compound & symmetry & method & result & observed \\
\hline
Ti5SbP2 & I4/mcm & r2SCAN meta-GGA & abs. cross section per particle volume (small sphere in water, 400–700 nm) 17 μm²/μm³; abs. cross section per particle volume (small sphere in water, 700–1350 nm) 5.2 μm²/μm³ & - \\
MoScO4Br & C2/m & r²SCAN shifted to the HSE06 gap & real part of the refractive index for E ∥ b at 589 nm 1.98; index of refraction at 12° to the a-axis for a wavelength of 589 nm 1.99; 589 nm refractive index for polarization 41° off the c-axis 2.02 & - \\
CuRh2Y2 & Immm & r2SCAN meta-GGA & partial DOS of Y 4d states at EF per eV and Y atom 0.52; partial DOS of Rh 4d states at EF per eV and Rh atom 0.35; partial DOS of Cu 3d states at EF per eV and Cu atom 0.17 & - \\
Ba3SrPa2N6 & C2/m & r2SCAN meta-GGA & ΔE_hull 13 meV atom⁻¹; cohesive energy 5.45 eV/atom; mass density 7.63 g cm⁻³; DFT+SOC formation energy -1.346 eV/atom & - \\
Cs2Ni2PtSe4 & Fmmm & r²SCAN+rVV10 & Vzz(Cs) -4.82 ×10²¹ V/m²; EFG asymmetry (Cs) 0.89; modulus of the cesium nuclear quadrupole coupling e²Qq/h 0.400 MHz; maximum cesium nuclear quadrupole resonance (NQR) frequency 0.078 MHz; Vzz(Ni) -13.0 ×10²¹ V/m²; EFG asymmetry (Ni) 0.31 & - \\
CsRbAgF4 & Cmcm & r2SCAN meta-GGA & magnetic moment 0.14 μB/atom & - \\
TiLiON & Pmmn & r2SCAN meta-GGA & mean atomic volume 9.1 Å^3/atom & - \\
AlZr3Hf2 & Pmc21 & r2SCAN meta-GGA & abs. cross section per particle volume (small sphere in water, 400–700 nm) 13 μm²/μm³; abs. cross section per particle volume (small sphere in water, 700–1350 nm) 3.7 μm²/μm³ & - \\
Yb2O2(CO3) & Cmcm & r2SCAN meta-GGA & C–O nearest-neighbor distance 1.27 Å; Yb–O nearest-neighbor distance 2.22 Å & - \\
Y5Ge3 & P63/mcm & r2SCAN meta-GGA & ρλ product along the least favorable axis 53.1 ×10⁻¹⁶ Ω m² & - \\
Ni2ScY2 & C2/m & r2SCAN meta-GGA & ρλ product along the least favorable axis 40.6 ×10⁻¹⁶ Ω m² & - \\
InScRb2O4 & P-3m1 & r2SCAN meta-GGA & mean atomic volume 15.1 Å^3/atom & - \\
Co3Ni & Pmm2 & r2SCAN meta-GGA & 44 component of the elastic stiffness tensor in Voigt notation 101 GPa; 55 component of the elastic stiffness tensor in Voigt notation 71.6 GPa; 66 component of the elastic stiffness tensor in Voigt notation 92.3 GPa & - \\
Fe2O3 & Pna21 & HSE06 hybrid DFT & calculated minimum vertical gap between the valence and conduction bands 3.30 eV & Fe2O3 (Pna21): band gap 2.1 eV (film, Tauc plot) \\
Pt2PdSe4 & Fd-3m & r2SCAN meta-GGA & incompressibility 105 GPa & - \\
Bi2TbO4Cl & P4/mmm & r2SCAN meta-GGA & ΔHf -2.24 eV/atom & - \\
CuNi4Ti & F-43m & r2SCAN meta-GGA & interband ε2 at 0.5 eV 55; interband ε2 at 0.75 eV 98; interband ε2 at 1 eV 57; interband ε2 at 1.25 eV 53; interband ε2 at 1.5 eV 47; interband ε2 at 2 eV 22 & - \\
IrTiS4 & P2/m & r²SCAN+rVV10 & mean atomic volume 18.2 Å^3/atom & - \\
GaVO3 & Pnma & r²SCAN+U & pressure coefficient of the band gap dE_g/dP -3.8 meV/GPa; calculated band gap volume deformation potential 0.74 eV; calculated rate of change of the minimum vertical gap with the natural logarithm of volume 1.87 eV; slope of ln(magnetic moment) vs. ln(volume) 0.21; bulk modulus −V(∂P/∂V) 195 GPa & - \\
Zr2Co2In & P4/mbm & r2SCAN meta-GGA & incompressibility 122 GPa & - \\
Au2Ag3Ge & Imma & r2SCAN meta-GGA & abs. cross section per particle volume (small sphere in water, 400–700 nm) 19 μm²/μm³; abs. cross section per particle volume (small sphere in water, 700–1350 nm) 4.2 μm²/μm³ & - \\
SnCsI4 & Cmcm & r²SCAN+rVV10 & R at λ = 450 nm 20 %; R at λ = 550 nm 18 %; R at λ = 633 nm 15 %; R at λ = 650 nm 15 % & - \\
MgY14La & Amm2 & r2SCAN meta-GGA & mean atomic volume 33.1 Å^3/atom & - \\
CuKF5 & Imma & r2SCAN meta-GGA & ΔHf -1.88 eV/atom & - \\